Calculated properties

HSE gives PdPb (#63) a calculated band gap of 0.00 eV. r²SCAN predicts that ZrTa4Mo (#38) ((010) biaxial strain, ε = +3%) has a volume of 18.7 Å³ per atom. Experimentally, unstrained La2O3 (Ia-3) has a volume of 18.62 Å³/atom (diffraction). PET-OMat-S (machine-learned potential) gives hexagonal La2O3 (-1% [11-20] uniaxial strain) a volume of 16.6 Å³ per atom. HSE gives CaMgAg4Si2S8 (#38) a calculated band gap of 2.61 eV. GGA-PBEsol gives Au6In5 (#12) (-3% [100] uniaxial strain) a density of states within about 0.4 eV of the Fermi level of 0.327 states/eV per atom, an energy relative to the unstrained cell of 4.082 meV/atom and a uniaxial stress, positive in tension of -2.281 GPa. GGA-PBEsol predicts that Ga4NAs2P (R3m) has a density of states within about 0.2 eV of the Fermi level of 0.070 states/eV per atom. PBEsol+DMFT gives WFeIr6 (#123) a largest lasting moment of a d shell in the paramagnet of 2.367 μB and a largest instantaneous moment of a d shell of 2.672 μB. GGA-PBEsol predicts that TiTa2NiSi4 (Pmm2) has a bulk modulus of 164 GPa. vdW-DF-C09 gives LaHgGa2Al4 (P4/mmm) a density of states within about 0.2 eV of the Fermi level of 0.349 states/eV per atom. DFT-LDA predicts that Ag7Cd (#69) has a density of states within about 0.2 eV of the Fermi level of 0.272 states/eV per atom. GGA-PBEsol predicts that Ga4TaNb3O16 (C2) (-3.6% uniaxial strain along [001], other dimensions held) has an electron effective mass of 1.19 electron masses. r²SCAN predicts that NiRhCu3 (#44) (lattice parameters set to CoNiCu3 values) has a mean distance to the nearest neighbour of 2.458 Å and a mean distance from the Rh site to its 12 nearest neighbours of 2.531 Å. PBEsol+U+SOC predicts that RbCrS2O8 (#147) (lattice parameters set to KCrS2O8 values) has a largest spin moment on one atom of 2.927 μB and a largest orbital moment on one atom, in size of 0.037 μB. mTASK predicts that ScCr4C4 (I4/m) (at 4 GPa) has a density of states within about 0.2 eV of the Fermi level of 0.668 states/eV per atom. SevenNet-l3i5 (machine-learned potential) predicts that Co2GeSi (Pmma) has a volume of 12.0 Å³ per atom. When C18H4Cl4N4S4 (P-1) at ambient pressure is measured, the volume is 13.47 Å³/atom (93 K, diffraction). HSE06+D3 predicts that C18H4Cl4N4S4 (#2) (under 1 GPa) has a volume of 13.2 Å³ per atom. r2SCAN+D3(BJ) predicts that C12H11Cl3CoN6 (#2) (under 3 GPa) (remark: doubtful: two programs disagree under rVV10) has a longest distance from Cl to its first shell of neighbours of 2.454 Å. PET-OMat-S (machine-learned potential) predicts that BaRuCoO6 (P-31m) (remark: without LO-TO splitting) has a highest zone-center phonon of 627 cm⁻¹. HSE predicts that Nb2VW (#123) has a lowest optical phonon at the zone centre (negative if imaginary) of 113.1 cm⁻¹. MACE-MPA-0 (machine-learned potential) gives YAuZn4 (#216) a formation energy of -0.25 eV per atom. SCAN predicts that MgHf2B6 (#191) (remark: doubtful: it includes the strain energy of another functional's geometry) has a formation energy of -0.72 eV per atom. rSCAN predicts that AlBiO3 (#164) has a calculated band gap of 1.88 eV. r2SCAN+D3(BJ) gives Zr3Te2 (#139) ((001) biaxial strain, ε = +3%) a volume of 26.4 Å³ per atom. rev-vdW-DF2 predicts that ordered Ga0.625Al0.375Te0.125Se0.875 (#156) (under biaxial strain of -2.25% in the (0001) plane, other dimensions fixed) has a calculated band gap of 0.18 eV.